Calculations on the Mn-Ir compound MnIr2 (space group Cmmm) (+3.6% strain applied along the [010] axis) with r²SCAN+rVV10 yield a volume of 14 Å³ per atom.
With GGA-PBEsol, we obtain for PbBi2SnO6 (lead bismuth tin oxide) (space group R3) a volume of 16 Å³ per atom.
Calculations on the Sr-Ir-In compound SrIr2In2 (space group I4/mmm) with HSEsol yield a volume of 22 Å³ per atom.
With LDA, we obtain for the Y-Ru-Cu compound Y4RuCu3 (space group P4/mmm) a volume of 19 Å³ per atom.
With rev-vdW-DF2, we obtain for In5NP4 (space group R3m) a volume of 24 Å³ per atom.
With HISS, we obtain for the Sc-Hf-Pt compound Sc2HfPt3 (space group Immm) a volume of 19 Å³ per atom.
Calculations on Al2SSe2 (space group Cc) (-2% isotropic strain within the (010) plane) with LDA yield a volume of 22 Å³ per atom.
Calculations on B7P2As3Sb2 (space group R3m) (+1.2% biaxial strain in the (11-20) plane) with GFN1-xTB (tight binding) yield a volume of 14 Å³ per atom.
With r²SCAN, we obtain for LaCuO2 (lanthanum copper oxide) (space group P6_3/mmc) (-0.5% isotropic strain within the (0001) plane) a volume of 18 Å³ per atom. Experimentally, unstrained LaCuO2 (R-3m) has a volume of 18.10 Å³/atom (diffraction).
With GGA-PBEsol, we obtain for BInN2 (space group P-4m2) (-0.75% isotropic strain within the (110) plane) a volume of 10 Å³ per atom.
Calculations on the Ni-Ag compound Ni4Ag (space group Immm) with GGA-PBEsol (remark: doubtful: it relaxed to a cell whose proportions differ from the given one's by over 8%) yield a volume of 12 Å³ per atom.
With HSE12s+SOC, we obtain for In3Al2As3Sb2 (space group R3m) (-1.5% biaxial strain in the (10-10) plane) a volume of 28 Å³ per atom.
With GGA-PBEsol, we obtain for SrCuCrAs2 (space group F222) a volume of 19 Å³ per atom.
Calculations on AuGaSSe (space group R3m) with r²SCAN+D3(BJ) yield a volume of 24 Å³ per atom.
With HSE, we obtain for Al3Bi2GaSb2 (space group Fmm2) (-3% strain applied along the [010] axis) a volume of 30 Å³ per atom.
Calculations on BiGaO6S (space group P312) with GGA-PBEsol yield a volume of 11 Å³ per atom.
Calculations on the Cu-In compound CuIn (space group P6_3/mmc) (+1.5% strain applied along the [1-100] axis) with r²SCAN yield a volume of 19 Å³ per atom.
With GGA-PBEsol, we obtain for chalcopyrite As2MgSi (space group I-42d) a volume of 23 Å³ per atom.
With r²SCAN-L, we obtain for Al3As2P (space group P3m1) a volume of 22 Å³ per atom.
Calculations on Ge3MoSiTi (space group C2) (-2.25% isotropic strain within the (010) plane) with r²SCAN yield a volume of 15 Å³ per atom.
Calculations on Mg4SiGeO8 (space group P3m1) with rigid-ion Morse (force field) yield a volume of 11 Å³ per atom.
Calculations on BrCl3Fr6H2 (space group Cm) (+1.5% isotropic strain within the (100) plane) with HSE yield a volume of 44 Å³ per atom.
Calculations on Li2HgI4 (lithium mercury iodide) (space group I-42m) (under 0.5 GPa) with r²SCAN yield a volume of 36 Å³ per atom.
Calculations on the Nb-Ru-Mo compound NbRuMo (space group P3m1) with LDA yield a volume of 15 Å³ per atom.